Simulation summary

Within r2SCAN meta-GGA, calcium lanthanum iridium oxide (CaLa2IrO6) in P21/m, No. 11 is found to have a density ρ of 6.87 g/cm3, a formation energy with respect to competing phases of 40 meV per atom, a cohesive energy per atom of 6.18 eV atom⁻¹ and a D(EF) of 0.12 per eV per atom.
Within HSE06 hybrid DFT, cobalt iridium telluride (CoIr2Te4) in Fd-3m, No. 227 is found to have a formation enthalpy of -0.42 eV atom⁻¹.
A (12-32)-oriented surface of La3Th9Sb13Te3 in R3, No. 146 was studied in r2SCAN+rVV10, where its surface energy per unit area equals 1.06 J m⁻².
Within r2SCAN meta-GGA, rubidium hexafluorogermanate in Immm, No. 71 is found to have a formation enthalpy of -2.86 eV atom⁻¹.
cobalt gallium niobium oxide (CoGaNbO6) in Pc, No. 7 was studied in r2SCAN+U (remark: the magnetic order is undecided), where its largest site-resolved magnetic moment equals 0.48 μB, its μ_0M_s equals 0.13 T, its abs((N_↑ − N_↓)/(N_↑ + N_↓)) at EF equals 100 % and its energy advantage of parallel spin alignment over the best alternative arrangement equals 0.0 meV per magnetic atom.
holmium oxychloride in Pmmn, No. 59 was studied in r2SCAN+rVV10, where its shear modulus μ equals 20 GPa and its E-modulus equals 51 GPa.
Within r2SCAN meta-GGA, intermetallic NbCoPd4 in Amm2, No. 38 is found to have a calculated E_gap of 0.00 eV.
indium phosphide (In3P2) in P-4m2, No. 115 was studied in r2SCAN+rVV10, where its density ρ equals 5.26 g/cm3, its formation energy with respect to competing phases equals 19 meV per atom, its cohesive energy per atom equals 3.27 eV atom⁻¹ and its D(EF) equals 0.11 per eV per atom.
Within r2SCAN+U, strontium zinc nickel oxide (SrZnNiO3) in P21/m, No. 11 is found to have a formation enthalpy of -1.94 eV atom⁻¹.
Within r2SCAN meta-GGA, a (20-25)-oriented surface of intermetallic ScTiMn4 in R3m, No. 160 is found to have a surface energy per unit area of 1.94 J m⁻².
sodium mercury sulfide (Na4HgS3) in Amm2, No. 38 was studied in HSEsol, where its total magnetic moment per atom equals 0.00 Bohr magnetons per atom.
The (20-1) surface of CdAlSbSe in Cc was studied in r2SCAN+rVV10, where its surface energy per unit area equals 0.56 J m⁻².
chalcopyrite lithium gallium telluride was studied in HSE06 hybrid DFT, where its calculated direct gap Eg^dir equals 2.58 eV, its calculated energy gap including spin-orbit interaction equals 2.22 eV, its density ρ equals 4.58 g/cm3 and its formation energy with respect to competing phases equals -36 meV per atom. In experiments on it, the band gap is 2.31 eV (chalcopyrite) and the band gap is 2.41 eV.
silver scandium molybdenum oxide (AgScMoO5) in P21/c, No. 14 was studied in r2SCAN meta-GGA, where its formation enthalpy equals -2.23 eV atom⁻¹.
thallium iron oxide (TlFeO2) in R32, No. 155 was studied in r2SCAN+U, where its total magnetic moment per atom equals 0.00 Bohr magnetons per atom.
scandium iron silicide (Sc2Fe3Si3) in C2/m, No. 12 (no spin) was studied in r2SCAN meta-GGA, where its average volume per atom equals 13.9 Å³/atom.
Within r2SCAN meta-GGA, intermetallic VPdAu in Imm2, No. 44 is found to have a formation enthalpy of -0.26 eV atom⁻¹.
Sr2Bi2NiMnGe2O12 in Cc was studied in r2SCAN meta-GGA, where its shear modulus μ equals 72 GPa and its E-modulus equals 183 GPa.
Within r2SCAN meta-GGA, zirconium manganese antimonide (ZrMnSb) in F-43m, No. 216 is found to have a total magnetic moment per atom of 0.66 Bohr magnetons per atom.
Within r2SCAN meta-GGA, CaIrAl2 in Cmcm is found to have an average volume per atom of 20.1 Å³/atom.
Within r2SCAN meta-GGA, a (2 2 1)-oriented surface of L12 HfPt3 is found to have a surface energy per unit area of 2.23 J m⁻².
Co6Pd3Se8 in R-3m was studied in r2SCAN meta-GGA, where its formation enthalpy equals -0.23 eV atom⁻¹.
potassium tantalum niobium oxide (K2TaNb3O11) in P1, No. 1 was studied in r2SCAN meta-GGA, where its average volume per atom equals 12.6 Å³/atom.
manganese cobalt antimonide (Mn3CoSb5) in P63/mmc, No. 194 was studied in r2SCAN+rVV10, where its largest site-resolved magnetic moment equals 4.06 μB, its μ_0M_s equals 0.03 T, its abs((N_↑ − N_↓)/(N_↑ + N_↓)) at EF equals 1 % and its energy advantage of parallel spin alignment over the best alternative arrangement equals -26 meV per magnetic atom.